How well do first-principles methods describe TmPt3 (Pm-3m)?

Lattice constant a: calculated: HSEsol 4.011 Å; LDA 3.996 Å; PBEsol 4.03 Å; vdW-DF3-opt2 4.059 Å; PBE 4.089 Å; HSE06 4.049 Å; r2SCAN+rVV10 4.037 Å; revPBE+D3 4.02 Å; SCAN 4.018 Å; rev-vdW-DF2 4.064 Å; r²SCAN 4.056 Å; LAK 4.119 Å; PBE0 4.05 Å; MS2 4.021 Å | lab: 4.042 Å (ordered Cu3Au type); 4.04 Å (diffraction)
Volume: calculated: PBEsol 16.36 Å³/atom; BLYP 18.14 Å³/atom; HSE06 16.6 Å³/atom; vdW-DF-cx 16.48 Å³/atom; rev-vdW-DF2 16.78 Å³/atom; MACE-MPA-0 (a learned potential that was trained on PBE), at its own relaxed structure and not DFT's 17.29 Å³/atom; revPBE+D3 16.25 Å³/atom; PBE0 16.6 Å³/atom; rVV10 17.68 Å³/atom; MS2 16.25 Å³/atom; r²SCAN 16.71 Å³/atom; r2SCAN+D3 16.42 Å³/atom; PBE 17.09 Å³/atom; PBE+D3 16.49 Å³/atom | lab: 16.48 Å³/atom (diffraction)
Formation energy: calculated: rev-vdW-DF2 -1.104 eV/atom; rVV10 -1.064 eV/atom; r²SCAN -1.16 eV/atom; revTPSS -1.055 eV/atom; PBE -1.063 eV/atom; OFR2 -1.123 eV/atom; PET-OMat (a learned potential that was trained on PBE), at its own relaxed structure and not DFT's -1.075 eV/atom; HSE06 -1.191 eV/atom; BEEF-vdW, with its ensemble's spread -1.071 eV/atom; vdW-DF3-opt2 -1.108 eV/atom; SevenNet-l3i5 (machine-learned potential) -1.079 eV/atom; LDA -1.126 eV/atom; BEEF-vdW -1.071 eV/atom; PBEsol -1.085 eV/atom | lab: -364 kJ/mol, or -0.944 eV per atom (formation enthalpy, give or take 0.022, by direct synthesis calorimetry); -364.4 kJ/mol, or -0.9442 eV/atom (formation enthalpy, powder, direct synthesis calorimetry)